At the r2SCAN+rVV10 level, YGdI5Br [P1, no. 1] shows a mean atomic volume of 44.5 Å^3/atom.
According to PBE, MgSiO3 [R-3c, no. 167] has a mean atomic volume of 8.5 Å^3/atom. Experimentally, MgSiO3 (Pbca) has a volume of 10.39 Å³/atom (diffraction).
According to r2SCAN, KICl2 [Amm2, no. 38] has an E_f of -1.20 eV per atom.
At the r2SCAN level, Tl4MoO5 [R3c] shows an E_f of -1.30 eV per atom.